PBE gives O2 Os1 (P4$_{2}$/mnm) (remark: doubtful: it includes the strain energy of another functional's geometry) a ΔE$_{f}$ of -0.93 eV per atom. Measurements on it find a formation enthalpy of -70.4 kcal/mol (298 K).
r²SCAN gives Al1 Na1 Si1 (P4/nmm) a ΔE$_{f}$ of -0.15 eV per atom.
PBEsol predicts that Al2 C1 N1 Nb4 (P$\bar{3}$m1) has a ΔE$_{f}$ of -0.70 eV per atom.
PET-OMAD-S (machine-learned potential) predicts that C1 Mo2 Si1 (P$\bar{6}$m2) has a ΔE$_{f}$ of -0.24 eV per atom.
r²SCAN gives C4 Ta3 Ti1 (I4/mmm) a ΔE$_{f}$ of -0.87 eV per atom.
MACE-MPA-0 (machine-learned potential) gives Cd2SSe (P-6m2) a ΔE$_{f}$ of -0.45 eV per atom.
rVV10 gives Ag1 Ir1 Mo1 W1 (Pmm2) a ΔE$_{f}$ of 0.20 eV per atom.
PET-OMAD-S (machine-learned potential) predicts that ordered In$_{0.5}$Sc$_{0.5}$N (R3m) has a ΔE$_{f}$ of -0.87 eV per atom.
LAK gives AlB2N2P (P3m1) a ΔE$_{f}$ of -0.67 eV per atom.
PBE predicts that Ca3 Ge1 P1 (Pm$\bar{3}$m) has a ΔE$_{f}$ of -0.59 eV per atom.
PBEsol gives Ag2 Na1 (Fd$\bar{3}$m) a ΔE$_{f}$ of -0.05 eV per atom.
PBEsol predicts that Sr3PbTe4 (Pm-3m) has a ΔE$_{f}$ of -1.38 eV per atom.
SCAN predicts that N4 Nb2 Ti1 Zr1 (I$\bar{4}$m2) (remark: doubtful: it includes the strain energy of another functional's geometry) has a ΔE$_{f}$ of -1.48 eV per atom.
PBEsol gives Cd4 Sr1 (I4/mmm) a ΔE$_{f}$ of -0.24 eV per atom.
PET-OMAD-S (machine-learned potential) gives Nb6InSn (Pm-3) a ΔE$_{f}$ of -0.11 eV per atom.
PBEsol gives Mo2 P1 Si1 (P$\bar{6}$m2) a ΔE$_{f}$ of -0.58 eV per atom.
PBE predicts that N1 Ta1 (P$\bar{6}$2m) has a ΔE$_{f}$ of -1.16 eV per atom. Experimentally, N1 Ta1 (phase not stated) has a formation enthalpy of -252.3 kJ/mol (298 K).
PET-OMAD-S (machine-learned potential) gives Zr3InN4 (Pm-3m) a ΔE$_{f}$ of -1.32 eV per atom.
PET-OMAD-S (machine-learned potential) predicts that InAlSb2 (P-4m2) has a ΔE$_{f}$ of -0.09 eV per atom.
PBEsol predicts that Mo1 N4 Nb3 (P$\bar{6}$m2) has a ΔE$_{f}$ of -1.06 eV per atom.
PET-OMat-S (machine-learned potential) predicts that Ag2 Cd1 S2 (P$\bar{3}$m1) has a ΔE$_{f}$ of -0.18 eV per atom.
PET-OMAD-S (machine-learned potential) gives D022 VAl$_{3}$ a ΔE$_{f}$ of -0.27 eV per atom. When VAl3 (I4/mmm) is measured, the formation enthalpy is -111 kJ/mol (at 298 K, by calorimetry).
PBEsol predicts that As1 Au1 Zn1 (F$\bar{4}$3m) has a ΔE$_{f}$ of 0.10 eV per atom.
PET-OMAD-S (machine-learned potential) gives ordered ZnSe$_{0.75}$S$_{0.25}$ (P$\bar{4}$3m) a ΔE$_{f}$ of -0.71 eV per atom.
MACE-MPA-0 (machine-learned potential) gives Ge1 Pt1 Zr1 (F$\bar{4}$3m) a ΔE$_{f}$ of -1.00 eV per atom.
optB88-vdW predicts that As1 Cu1 Li2 (P6$_{3}$/mmc) has a ΔE$_{f}$ of -0.53 eV per atom.
MS2 predicts that Bi1 H3 (Pm$\bar{3}$m) (remark: doubtful: it includes the strain energy of another functional's geometry) has a ΔE$_{f}$ of 0.49 eV per atom.
PBEsol+D3 predicts that Ge1 S1 Se1 (P3m1) has a ΔE$_{f}$ of -0.26 eV per atom.
MACE-MPA-0 (machine-learned potential) gives Cd2 Ge2 La1 (P$\bar{3}$m1) a ΔE$_{f}$ of -0.40 eV per atom.
RPBE gives Cu1 Ga1 Ni1 (P3m1) (remark: doubtful: it includes the strain energy of another functional's geometry) a ΔE$_{f}$ of 0.01 eV per atom.
r²SCAN predicts that ordered AlAs$_{0.5}$Sb$_{0.5}$ (P$\bar{4}$m2) has a ΔE$_{f}$ of -0.41 eV per atom.
PET-MAD-S 1.6 (machine-learned potential) gives Au1 Cu1 In2 (P$\bar{3}$m1) a ΔE$_{f}$ of -0.14 eV per atom.